With PET-OMat-S (machine-learned potential), we obtain for Ba4Mg2AgAuSn4 [#44] a Hill-averaged shear modulus G_H of 15.54 GPa, an E_VRH of 39.85 GPa, a ν_H of 0.282, a v_L (polycrystal) of 3.035 km/s, a transverse sound velocity v_t of the polycrystalline aggregate of 1.672 km/s and a Debye temperature from elastic constants of 170.8 K.
Calculations on Ag2MgI4 [P-42m] with GFN1-xTB (tight binding) yield a hole conductivity effective mass (directional harmonic mean) of 0.920 mₑ, a Hill-averaged shear modulus G_H of 6.67 GPa, an E_VRH of 17.47 GPa, an elastic stiffness c11 of 20.52 GPa and an elastic stiffness c12 of 11.48 GPa.
With PET-OMAD-S (machine-learned potential), we obtain for Ca2Zn2SiGa [#187] a formation energy from the elements of -0.42 eV per atom.
Calculations on W2MoPt [Pmmm] with PBEsol yield a DOS within ~0.2 eV of E_F of 0.842 states/eV per atom, an avg. Fermi velocity v_F of 4.113 10⁵ m/s, an isotropically averaged Drude plasma energy of 6.074 eV and an orientation-averaged ρλ product of 7.691 10⁻¹⁶ Ω m².
With r²SCAN, we obtain for ordered SnPtS3Te0.5Se0.5 [#8] a calculated bandgap of 0.89 eV.
With LDA, we obtain for ordered AlTlS0.5Se1.5 [#156] (-3% biaxial strain in the (0001) plane) an elastic strain energy of 15.88 meV per atom and a ⟨σ_∥⟩ (tension positive) of -4.067 GPa.
With HSE06, we obtain for M-type YTaO4 a calculated smallest direct gap of 5.913 eV. In the lab, it shows an optical gap of 5.0 eV (single crystal, absorption edge from Tauc plots of polarized transmittance).
Calculations on YHfAs [P4/nmm] with HSE06 yield a DOS within ~0.2 eV of E_F of 0.608 states/eV per atom, a Hill-averaged shear modulus G_H of 60.51 GPa, an E_VRH of 151.6 GPa, an elastic stiffness c11 of 156.4 GPa, an elastic stiffness c12 of 91.84 GPa and an elastic stiffness c13 of 56.28 GPa.
Calculations on SrO2 [#63] with r²SCAN yield a formation energy from the elements of -2.04 eV per atom. Experimentally, SrO2 (I4/mmm) has a formation enthalpy of -651 kJ/mol, or -2.25 eV/atom.
Calculations on La2Pd2GeAs [P-6m2] (at 4 GPa) with PET-OMAD-S (machine-learned potential) yield a min. optical phonon freq. at Γ (imag. as negative) of -52.70 cm⁻¹.
Calculations on ordered CdS0.5Se0.25Te0.25 [#115] with r²SCAN yield a ρ of 5.243 g/cm3, a ⟨d_NN⟩ of 2.611 angstrom, a cell length a of 4.336 angstrom, a c of 12.14 angstrom and a mean distance d_avg of the 4 nearest atoms from the Cd site of 2.649 angstrom.
Calculations on YSc2InN4 [#47] with PBEsol yield a Hill-averaged shear modulus G_H of 117.9 GPa, an E_VRH of 293.4 GPa, a ν_H of 0.244, a v_L (polycrystal) of 7.697 km/s and a transverse sound velocity v_t of the polycrystalline aggregate of 4.476 km/s.
Calculations on ordered Sn0.25Si0.375Ge0.375 [#6] with r2SCAN+rVV10 (remark: doubtful: it includes the strain energy of another functional's geometry) yield a ΔE_mix vs. R3m SnGe3 and R3m SnSi3 of 19.21 meV per atom.
With r²SCAN, we obtain for NaCdSb [P63/mmc] a calculated bandgap of 0.45 eV.
With MS-PBEl, we obtain for HfSiC2 [#186] a formation energy from the elements of -0.07 eV per atom.
Calculations on WCoP [#189] with TPSS yield a DOS within ~0.2 eV of E_F of 0.632 states/eV per atom.
Calculations on ordered MgZn0.5Cd0.5HfO4 [#44] with r²SCAN yield a volume of 12.2 Å^3/atom.
Calculations on Ca2MoO5 [#5] with SCAN (remark: doubtful: it includes the strain energy of another functional's geometry) yield a formation energy from the elements of -2.86 eV per atom.
Calculations on SrNi2Cu3 [#191] (on the lattice of SrNi2Zn3) with WC yield a DOS within ~0.2 eV of E_F of 0.682 states/eV per atom and a largest on-site spin moment of 0.000 μ_B.
Calculations on delafossite YCuO2 [R-3m] with RS-DDH yield a calculated bandgap of 4.40 eV. When YCuO2 (phase not stated) is measured, the optical gap is 3.5 eV.
Calculations on ordered BaLaAgSe0.5S2.5 [#8] with r²SCAN (remark: without LO-TO splitting) yield a highest Γ-point phonon frequency of 291 cm⁻¹.
Calculations on Ba2AuCu [#160] with HSE06 yield a bulk elastic modulus of 18 GPa.
Calculations on MnNi7 [Fm-3m] with MEAM (force field) yield a min. optical phonon freq. at Γ (imag. as negative) of 155.7 cm⁻¹.
With AM05, we obtain for SrO [#194] an E − E_rocksalt of 55.17 meV per atom.
Calculations on Sn2Zn3Te5 [#119] with r²SCAN yield a ρ of 5.153 g/cm3, a ⟨d_NN⟩ of 2.754 angstrom, a cell length a of 4.439 angstrom, a c of 35.04 angstrom and a mean distance d_avg of the 4 nearest atoms from the Sn site of 3.095 angstrom.
Calculations on HfMoSn2S8 [#12] with r²SCAN yield a volume of 23.1 Å^3/atom.
Calculations on Li5Pt [#123] with WC yield a bulk elastic modulus of 25 GPa.
Calculations on TaNb2Ge6 [#21] with PBEsol+DMFT yield a maximum PM-phase persistent d-shell moment of 0.083 μ_B, a largest instantaneous d-electron local moment of 1.727 μ_B and a quasiparticle mass enhancement of 1.050.
Calculations on Hf3TiCN3 [#156] with TPSS yield a DOS within ~0.2 eV of E_F of 0.274 states/eV per atom.
With RS-DDH, we obtain for LiLa2C3O9F [#187] a calculated bandgap of 7.43 eV.
With rev-vdW-DF2, we obtain for LaRhP [#187] a formation energy from the elements of -1.25 eV per atom.
With optPBE-vdW, we obtain for Sr2HFCl2 [#115] an elastic stiffness c33 of 65.53 GPa, an elastic stiffness c44 of 26.52 GPa, a ν_H of 0.271, a v_L (polycrystal) of 4.658 km/s, a transverse sound velocity v_t of the polycrystalline aggregate of 2.612 km/s and a Debye temperature from elastic constants of 318.0 K.